DFT results

| Compound | Space group | Method | Remark | Result | measured |
|---|---|---|---|---|---|
| GaAl2In3N6 | P31m | PET-OMAD-S (machine-learned potential) | - | Voigt–Reuss–Hill shear modulus 68.85 GPa; Hill-averaged Young's modulus 180.1 GPa; highest zone-center phonon frequency of the computed cell 695.1 1/cm; mixing enthalpy with respect to P3m1 InAlN2 and P3m1 InGaN2 -1.857 meV/atom; polycrystalline Poisson's ratio ν (Hill average) 0.307; calculated Vickers hardness (empirical relation) 10.40 GPa | - |
| zincblende gallium nitride | F-43m | rev-vdW-DF2 | - | Voigt–Reuss–Hill shear modulus 100.9 GPa; Hill-averaged Young's modulus 253.4 GPa; elastic tensor component C11 251.9 GPa; elastic tensor component C12 133.5 GPa; elastic tensor component C44 144.1 GPa; polycrystalline Poisson's ratio ν (Hill average) 0.256 | C11 285 GPa (4.7 K, picosecond acoustics); GaN (F-43m): Young's modulus 293 GPa (film, Berkovich nanoindentation), C12 149 GPa (film, 515 nm, 295 K, surface Brillouin scattering), C44 157.7 GPa (film, 515 nm, 295 K, surface Brillouin scattering); GaN (hexagonal, P63mc): shear modulus 121 GPa (Voigt average of measured single-crystal stiffnesses); GaN (wurtzite, P63mc): Poisson's ratio 0.23 |
| zinc-blende CdTe | F-43m | PET-MAD-S 1.6 (machine-learned potential) | - | Voigt–Reuss–Hill shear modulus 9.15 GPa; Hill-averaged Young's modulus 25.36 GPa; elastic tensor component C11 43.36 GPa; elastic tensor component C12 33.72 GPa; elastic tensor component C44 14.03 GPa; polycrystalline Poisson's ratio ν (Hill average) 0.386 | shear modulus 14.2 GPa, Young's modulus 37.3 GPa, C11 53.5 GPa (300 K), C12 36.7 GPa (cubic), C44 20.44 GPa (zincblende, 300 K), Poisson's ratio 0.41 (zincblende) |
| ZrTiCN | P4/mmm | SevenNet-0 (machine-learned potential) | - | Voigt–Reuss–Hill shear modulus 133.6 GPa; Hill-averaged Young's modulus 340.3 GPa; elastic tensor component C11 414.1 GPa; elastic tensor component C12 203.5 GPa; elastic tensor component C13 109.9 GPa; elastic tensor component C33 588.0 GPa | ZrTiCN (alloy, Fm-3m): Young's modulus 430 GPa (sound velocity) |
| NiCoGeSi | Pmc21 | MACE-MPA-0 (machine-learned potential) | - | Voigt–Reuss–Hill shear modulus 75.68 GPa; Hill-averaged Young's modulus 197.0 GPa | - |
| SiGe2N4 | P21/m | PET-OMat-S+D3(BJ) (machine-learned potential) | - | Voigt–Reuss–Hill shear modulus 87.34 GPa; Hill-averaged Young's modulus 228.2 GPa; mixing enthalpy with respect to P63/m Ge3N4 and P63/m Si3N4 8.787 meV/atom | - |
| L12 Ni3Fe | Pm-3m | MEAM (force field) | - | Voigt–Reuss–Hill shear modulus 94.71 GPa; Hill-averaged Young's modulus 242.6 GPa; polycrystalline Poisson's ratio ν (Hill average) 0.281; polycrystalline P-wave velocity 6.017 km s⁻¹; transverse sound velocity v_t of the polycrystalline aggregate 3.322 km s⁻¹; Θ_D (elastic) 492.3 K | Ni3Fe (phase not stated): Debye temperature 400 K (calorimetric, approximate value, specific heat) |
| Ga3AlAs2Sb2 | P3m1 | DFT (PBE) | doubtful | Voigt–Reuss–Hill shear modulus 31.94 GPa; Hill-averaged Young's modulus 79.86 GPa; elastic tensor component C11 99.44 GPa; elastic tensor component C12 35.28 GPa; elastic tensor component C13 23.03 GPa; elastic tensor component C33 117.5 GPa | - |
| divanadium nitride (V2N) | I41/amd | PET-MAD-S 1.6 (machine-learned potential) | - | Voigt–Reuss–Hill shear modulus 106.2 GPa; Hill-averaged Young's modulus 277.7 GPa; elastic tensor component C11 485.2 GPa; elastic tensor component C12 189.6 GPa; elastic tensor component C13 120.6 GPa; elastic tensor component C33 371.6 GPa | - |
| AuAg5Pt6 | I4/mmm | EAM (force field) | - | Voigt–Reuss–Hill shear modulus 45.46 GPa; Hill-averaged Young's modulus 124.4 GPa; highest zone-center phonon frequency of the computed cell 184.0 1/cm; mixing enthalpy with respect to P4/mmm PtAu and P4/mmm PtAg 3.875 meV/atom | - |
| ScAlBr4Cl2 | P-1 | PET-OMat-S (machine-learned potential) | - | Voigt–Reuss–Hill shear modulus 20.56 GPa; Hill-averaged Young's modulus 48.02 GPa; highest zone-center phonon frequency of the computed cell 304.6 1/cm; mixing enthalpy with respect to R-3 ScAlCl6 and R-3 ScAlBr6 7.356 meV/atom | - |
| La4Te3SO4 | Cm | MACE-MPA-0 (machine-learned potential) | - | Voigt–Reuss–Hill shear modulus 20.27 GPa; Hill-averaged Young's modulus 55.65 GPa; highest zone-center phonon frequency of the computed cell 424.2 1/cm; mixing enthalpy with respect to Cmce LaSO and Cmce LaTeO 6.293 meV/atom; polycrystalline Poisson's ratio ν (Hill average) 0.373; polycrystalline P-wave velocity 3.966 km s⁻¹ | - |
| Mo3TaW4 | Pm | EAM (force field) | - | Voigt–Reuss–Hill shear modulus 115.8 GPa; Hill-averaged Young's modulus 302.7 GPa; highest zone-center phonon frequency of the computed cell 304.7 1/cm; mixing enthalpy with respect to Ama2 WMo and Ama2 WTa -28.16 meV/atom; polycrystalline Poisson's ratio ν (Hill average) 0.307; polycrystalline P-wave velocity 5.287 km s⁻¹ | - |
| PTeAsSe2 | Cm | PET-OMat-S+D3(BJ) (machine-learned potential) | - | Voigt–Reuss–Hill shear modulus 21.80 GPa; Hill-averaged Young's modulus 54.24 GPa | - |
| Ga6IrCo | Pmn21 | MACE-MPA-0 (machine-learned potential) | - | Voigt–Reuss–Hill shear modulus 50.55 GPa; Hill-averaged Young's modulus 130.8 GPa; highest zone-center phonon frequency of the computed cell 276.0 1/cm; mixing enthalpy with respect to P42/mnm IrGa3 and P42/mnm CoGa3 -3.686 meV/atom; polycrystalline Poisson's ratio ν (Hill average) 0.294; polycrystalline P-wave velocity 4.577 km s⁻¹ | - |
| K2TaBiO6 | Fm-3m | WC | - | Voigt–Reuss–Hill shear modulus 97.42 GPa; Hill-averaged Young's modulus 234.1 GPa; highest zone-center phonon frequency of the computed cell 805.0 1/cm; polycrystalline Poisson's ratio ν (Hill average) 0.201; polycrystalline P-wave velocity 6.196 km s⁻¹; transverse sound velocity v_t of the polycrystalline aggregate 3.789 km s⁻¹ | - |
| copper indium telluride (CuInTe2) | I-42d | CHGNet 0.3.0 (machine-learned potential) | - | Voigt–Reuss–Hill shear modulus 1.67 GPa; Hill-averaged Young's modulus 4.94 GPa; elastic tensor component C11 43.70 GPa; elastic tensor component C12 41.64 GPa; elastic tensor component C13 39.88 GPa; elastic tensor component C33 41.94 GPa | Young's modulus 64 GPa (chalcopyrite, ultrasound) |
| In4Ga2P3Sb2As | Cm | MACE-MPA-0 (machine-learned potential) | - | Voigt–Reuss–Hill shear modulus 24.40 GPa; Hill-averaged Young's modulus 63.73 GPa; highest zone-center phonon frequency of the computed cell 319.5 1/cm; mixing enthalpy with respect to Cm In4Ga2P3Sb3 and Cm In4Ga2P3As3 7.546 meV/atom; polycrystalline Poisson's ratio ν (Hill average) 0.306; calculated Vickers hardness (empirical relation) 3.685 GPa | - |
| AgCuBr2 | P-4m2 | DFT (PBEsol) | - | Voigt–Reuss–Hill shear modulus 6.84 GPa; Hill-averaged Young's modulus 19.51 GPa; polycrystalline Poisson's ratio ν (Hill average) 0.426; polycrystalline P-wave velocity 3.112 km s⁻¹; transverse sound velocity v_t of the polycrystalline aggregate 1.116 km s⁻¹; Θ_D (elastic) 129.0 K | - |
| In2GeSiO7 | Cm | MACE-MPA-0 (machine-learned potential) | - | Voigt–Reuss–Hill shear modulus 51.87 GPa; Hill-averaged Young's modulus 137.2 GPa; highest zone-center phonon frequency of the computed cell 1009 1/cm; polycrystalline Poisson's ratio ν (Hill average) 0.323; polycrystalline P-wave velocity 6.202 km s⁻¹; transverse sound velocity v_t of the polycrystalline aggregate 3.172 km s⁻¹ | - |
| Hf2SiGeO8 | C222 | SevenNet-l3i5 (machine-learned potential) | - | Voigt–Reuss–Hill shear modulus 62.47 GPa; Hill-averaged Young's modulus 169.0 GPa; highest zone-center phonon frequency of the computed cell 873.1 1/cm; mixing enthalpy with respect to I-4m2 HfGeO4 and I-4m2 HfSiO4 4.298 meV/atom; polycrystalline Poisson's ratio ν (Hill average) 0.353; polycrystalline P-wave velocity 6.390 km s⁻¹ | - |
| InAl5P6 | P31m | GFN1-xTB (tight binding) | - | Voigt–Reuss–Hill shear modulus 33.36 GPa; Hill-averaged Young's modulus 86.28 GPa; highest zone-center phonon frequency of the computed cell 390.8 1/cm; mixing enthalpy with respect to P63mc InP and P63mc AlP -107.8 meV/atom | - |
| ordered Sn0.25Si0.25Ge0.5 | P-4m2 | r2SCAN meta-GGA | - | Voigt–Reuss–Hill shear modulus 47.01 GPa; Hill-averaged Young's modulus 114.4 GPa; mixing enthalpy with respect to F-43m SiGe and F-43m SnGe 49.48 meV/atom | - |
| ordered Sb2Se1.25S1.75 | Pm | PET-MAD-S 1.6+D3(BJ) (machine-learned potential) | - | Voigt–Reuss–Hill shear modulus 13.75 GPa; Hill-averaged Young's modulus 34.42 GPa; polycrystalline Poisson's ratio ν (Hill average) 0.252 | - |
| yttrium niobate (YNbO4) | P21 | SevenNet-0 (machine-learned potential) | - | Voigt–Reuss–Hill shear modulus 62.29 GPa; Hill-averaged Young's modulus 163.0 GPa; polycrystalline Poisson's ratio ν (Hill average) 0.308; polycrystalline P-wave velocity 6.428 km s⁻¹; transverse sound velocity v_t of the polycrystalline aggregate 3.383 km s⁻¹; Θ_D (elastic) 485.3 K | - |
| HgCd5S3TeSe2 | Pm | Stillinger-Weber (force field) | - | Voigt–Reuss–Hill shear modulus 30.29 GPa; Hill-averaged Young's modulus 76.91 GPa; highest zone-center phonon frequency of the computed cell 358.3 1/cm; mixing enthalpy with respect to Pm Cd5HgS3Te3 and Pm Cd5HgS3Se3 0.565 meV/atom; polycrystalline Poisson's ratio ν (Hill average) 0.270; polycrystalline P-wave velocity 4.060 km s⁻¹ | - |
| CdZrO3 | R32 | MACE-MPA-0 (machine-learned potential) | - | Voigt–Reuss–Hill shear modulus 34.95 GPa; Hill-averaged Young's modulus 96.17 GPa; elastic tensor component C11 203.6 GPa; elastic tensor component C12 127.2 GPa; elastic tensor component C13 86.35 GPa; elastic tensor component C33 170.9 GPa | - |
| Tl2ZnICl3 | P21 | PET-OMAD-S (machine-learned potential) | - | Voigt–Reuss–Hill shear modulus 3.53 GPa; Hill-averaged Young's modulus 9.65 GPa; highest zone-center phonon frequency of the computed cell 292.1 1/cm; mixing enthalpy with respect to P21 Tl2ZnI4 and P21 Tl2ZnCl4 11.20 meV/atom; polycrystalline Poisson's ratio ν (Hill average) 0.367; polycrystalline P-wave velocity 1.764 km s⁻¹ | - |
| ordered Zn0.75Cd0.25Se | I-42m | r2SCAN+D4 | - | Voigt–Reuss–Hill shear modulus 16.12 GPa; Hill-averaged Young's modulus 39.86 GPa | - |
| CdSr2Si2O7 | P-421m | SevenNet-l3i5 (machine-learned potential) | - | Voigt–Reuss–Hill shear modulus 28.45 GPa; Hill-averaged Young's modulus 75.44 GPa; elastic tensor component C11 121.4 GPa; elastic tensor component C12 70.84 GPa; elastic tensor component C13 43.77 GPa; elastic tensor component C33 100.8 GPa | - |
| γ-copper(I) iodide | - | DFT (PBEsol) | - | Voigt–Reuss–Hill shear modulus 16.54 GPa; Hill-averaged Young's modulus 44.64 GPa; elastic tensor component C11 62.03 GPa; elastic tensor component C12 43.00 GPa; elastic tensor component C44 23.96 GPa | C11 45.1 GPa (sphalerite), C12 30.7 GPa (sphalerite), C44 18.2 GPa (sphalerite) |
| TaCs3O8 | I-42m | MACE-MPA-0 (machine-learned potential) | - | Voigt–Reuss–Hill shear modulus 13.57 GPa; Hill-averaged Young's modulus 35.77 GPa; elastic tensor component C11 61.27 GPa; elastic tensor component C12 21.09 GPa; elastic tensor component C13 20.20 GPa; elastic tensor component C33 51.20 GPa | - |